DFT results

Formula  Space group  Case  Functional  Remark  Result  experiment
orthorhombic Zr<sub>2</sub>NdLaO<sub>7</sub>  Imma  -  r2SCAN  -  density 6.16 g/cm³  -
monoclinic AlK<sub>3</sub>Se<sub>3</sub>  P2<sub>1</sub>/c  -  HSE06  -  theoretical band gap 3.52 eV  -
(010) GaCsS<sub>2</sub>-mC16 surface  -  -  HSE06, as a correction to r2SCAN+rVV10  -  ionisation energy by HSE06 5.47 eV; electron affinity by HSE06 at the most stable face 0.96 eV  -
CsBiMgSe3  Cmcm  -  r2SCANh  -  energy of formation -1.11 eV/atom  -
Ca3GaAs3  Pnma  -  r2SCAN  -  binding energy of a hydrogen-like donor 20.8 meV; orbital radius of a hydrogen-like donor 17.6 Å; static permittivity that screens a point charge 18.2  -
(131) orthorhombic Co<sub>5</sub>Fe surface  Cmmm  -  RPBE  on (131), next to Co and Fe  barrier to splitting adsorbed N2 in RPBE 1.60 eV; barrier to splitting gaseous N2 in RPBE 1.51 eV; energy of N2's fragments side by side in RPBE 0.31 eV; transition-state energy for splitting N2 in RPBE 1.512 eV  -
Zn8Sn15SiO40  Cm  -  r2SCANh  -  net moment 0.00 μB/atom  -
(100) monoclinic GaCdAgTe<sub>3</sub> surface  Cm  -  r2SCAN+rVV10  may be polar  surface energy 0.43 J/m2  -
rhombohedral AlCo<sub>8</sub>Zr<sub>3</sub>  R3m  -  r2SCAN  -  energy of the cheapest swap of two unlike atoms -0.09 eV  -
rhombohedral V<sub>2</sub>Nb<sub>2</sub>BaO<sub>11</sub>  R-3m  -  r2SCAN  -  volume 15.7 Å³/atom  -
NaCl-type SrTe  -  -  r2SCAN+rVV10  -  net moment 0.00 μB/atom  -
hexagonal perovskite Nb<sub>4</sub>Ba<sub>5</sub>O<sub>15</sub>  -  -  r2SCAN  -  depth of the self-trapped electron's level 0.93 eV; electron self-trapping energy 0.30 eV; depth of the level of an electron self-trapped on Ba 0.00 eV  -
orthorhombic CaB<sub>2</sub>C<sub>6</sub>  Amm2  -  r2SCAN  or more  holes' distance to the next band at their edge 3.00 eV  -
orthorhombic Sn<sub>4</sub>Cu<sub>4</sub>Nd<sub>3</sub>  Immm  -  r2SCAN  -  density 8.05 g/cm³; energy above competing phases -20 meV/atom; states at Fermi level 0.21 per eV per atom  -
(10-10) D019 SnFe<sub>3</sub> surface  -  -  r2SCAN  -  surface energy 1.18 J/m2  -
(01-12) hexagonal perovskite Ta<sub>4</sub>Ba<sub>5</sub>O<sub>15</sub> surface  -  -  LDA  -  surface energy 1.14 J/m2  -
Nd3AgSiS7  P63  -  r2SCAN+rVV10  -  volume 21.8 Å³/atom  -
(103) orthorhombic Y<sub>3</sub>AsS<sub>2</sub> surface  Immm  -  r2SCAN  -  adsorption energy of whole H2O in r2SCAN -0.78 eV  -
rocksalt MgS  -  C replacing S (C<sub>S</sub>)  the study of a defect (r2SCAN, against HSE06's band edges)  -  defect's formation energy in mid-gap, under the growth that favours it 3.22 eV  -
tetragonal Ti<sub>3</sub>MgN<sub>4</sub>  I4/mmm  -  r2SCAN+rVV10  -  theoretical band gap 0.00 eV  -
Hf4Co2In5  P2/m  (001) surface  r2SCAN  -  surface energy 1.31 J/m2  -
monoclinic MnSrN<sub>2</sub>  P2<sub>1</sub>/c  -  r2SCAN  -  theoretical least direct gap 0.47 eV  -
orthorhombic BiBeHf  Cmcm  -  r2SCAN+rVV10  -  barrier to sliding 4.02 meV/Å²; barrier to sliding, at the harder gap if there are two 4.02 meV/Å²  -
rhombohedral ZnCd<sub>4</sub>S<sub>5</sub>  R3m  -  r2SCAN  -  bulk modulus 63 GPa  -
hexagonal CuSrSb  P6<sub>3</sub>/mmc  -  r2SCAN  -  adsorption energy of H2O by r2SCAN -1.00 eV; adsorption energy of NH3 by r2SCAN -0.83 eV; adsorption energy of H2O less that of NH3 by r2SCAN -0.168 eV  -
(011) orthorhombic Sn<sub>2</sub>Ti surface  Fddd  -  the study of adsorption in HSE06 (starting from r2SCAN's structures)  -  adsorption energy of O by HSE06 -0.90 eV  -
Zr3CuGa3  C2/m  -  r2SCAN  the magnetic order is undecided  net moment 0.07 μB/atom  -
orthorhombic Ni<sub>3</sub>Co<sub>7</sub>  Amm2  -  r2SCAN  -  volume 10.7 Å³/atom  -
cubic ZnBa  Pm-3m  -  r2SCAN  -  density 4.96 g/cm³; energy above competing phases 31 meV/atom; cohesive energy 1.91 eV/atom; states at Fermi level 0.72 per eV per atom  -
antifluorite Li<sub>2</sub>O  -  no spin  r2SCAN  -  density 2.08 g/cm³; cohesive energy 3.98 eV/atom  Li2O (Fm-3m): density 2 g/cm³ (293 K), cohesive energy 279.5 kcal/mol, or 4.04 eV per atom (atomization energy per formula unit)
hexagonal SnKAs  P6<sub>3</sub>mc  -  r2SCAN+rVV10  -  volume 31.0 Å³/atom  volume 31.13 Å³/atom (diffraction)
tetragonal InZn<sub>2</sub>AgTe<sub>4</sub>  I-4  neutral Zn-site vacancy (V<sub>Zn</sub>)  r2SCAN+rVV10  -  change of the net moment by a vacancy 0.00 μB  -